Calculated properties

1. Ca<sub>2</sub>CrTc<sub>2</sub>O<sub>12</sub> in C2/c: r2SCAN compression modulus 45 GPa
2. CoPd<sub>2</sub> in I4/mmm: r2SCAN compression modulus 177 GPa
3. Mg<sub>2</sub>HfZr<sub>4</sub>TiN<sub>8</sub> in C2/m: r2SCAN compression modulus 247 GPa
4. RhSn<sub>2</sub> in I4/mcm: r2SCAN compression modulus 122 GPa
5. Sc<sub>3</sub>HfN in P3m1: r2SCAN compression modulus 87 GPa
6. DyAl3C3 in Pbca: r2SCAN+rVV10 compression modulus 171 GPa
7. TaIr<sub>3</sub>Pd<sub>2</sub> in P-3m1: r2SCAN compression modulus 280 GPa
8. CuInSe<sub>2</sub> in P2/m: r2SCAN+rVV10 compression modulus 32 GPa [observed: CuInSe2 (chalcopyrite, I-42d): bulk modulus = 48 GPa]
9. Bi<sub>4</sub>W<sub>2</sub>TeO<sub>15</sub> in P1: r2SCAN+U compression modulus 79 GPa
10. BaZrP2 in R-3m: r2SCAN compression modulus 75 GPa
11. Li<sub>4</sub>CaGd<sub>4</sub>Mg<sub>3</sub>Si<sub>4</sub>O<sub>16</sub>F<sub>8</sub> in P1: r2SCAN compression modulus 116 GPa
12. CsK5Mg6F18 in Cmcm: r2SCAN+rVV10 compression modulus 72 GPa
13. GaAl<sub>2</sub>Se<sub>3</sub> in C2/m: r2SCAN+D4 compression modulus 25 GPa
14. Mg<sub>3</sub>CoO<sub>4</sub> in I-43m: r2SCAN+U compression modulus 173 GPa
15. rock-salt LaAs in Fm-3m: r2SCAN compression modulus 70 GPa [observed: bulk modulus = 92 GPa]
16. Rb<sub>5</sub>LaBi<sub>4</sub>Te<sub>10</sub> in C2/m: r2SCAN+rVV10 compression modulus 29 GPa
17. AgBiS2 in C2/c: r2SCAN+rVV10 compression modulus 35 GPa
18. Ca<sub>6</sub>CoFe(SeO<sub>3</sub>)<sub>8</sub> in I-4: r2SCAN+U compression modulus 51 GPa
19. Ta6Au3N2 in C2/m: r2SCAN compression modulus 218 GPa
20. YbHf<sub>7</sub>O<sub>6</sub>N<sub>6</sub> in Pa-3: r2SCAN compression modulus 217 GPa
21. ZnBe<sub>2</sub>S<sub>3</sub> in Cc: r2SCAN compression modulus 90 GPa
22. Zn3WO6 in R3: r2SCAN+rVV10 compression modulus 156 GPa
23. LiGdHg<sub>7</sub>Zn<sub>7</sub>Se<sub>8</sub>S<sub>8</sub> in Cm: r2SCAN+rVV10 compression modulus 58 GPa
24. Ba<sub>3</sub>Ta<sub>3</sub>O<sub>10</sub> in C2/m: r2SCAN compression modulus 134 GPa
25. monoclinic CaC<sub>2</sub>-III: r2SCAN compression modulus 59 GPa [observed: CaC2 (CaC2-I, tetragonal, I4/mmm): bulk modulus = 62 GPa (powder, in situ high-pressure XRD)]
26. ZnCoS2 in I-42d: r2SCAN compression modulus 76 GPa
27. LaNb<sub>3</sub>O<sub>9</sub> in C2/m: PBEsol compression modulus 186 GPa
28. Zr2NbC3 in P63/mmc: r2SCAN compression modulus 255 GPa
29. Na<sub>2</sub>GeO<sub>3</sub> in P3<sub>1</sub>: PBEsol compression modulus 53 GPa
30. 3R-WS<sub>2</sub> in R3m: r2SCAN+D4 compression modulus 57 GPa [observed: WS2 (P63/mmc): bulk modulus = 61 GPa]
31. La<sub>5</sub>Ge<sub>4</sub> in Pnma: r2SCAN compression modulus 56 GPa
32. BaAl<sub>3</sub> in Cmcm: r2SCAN compression modulus 48 GPa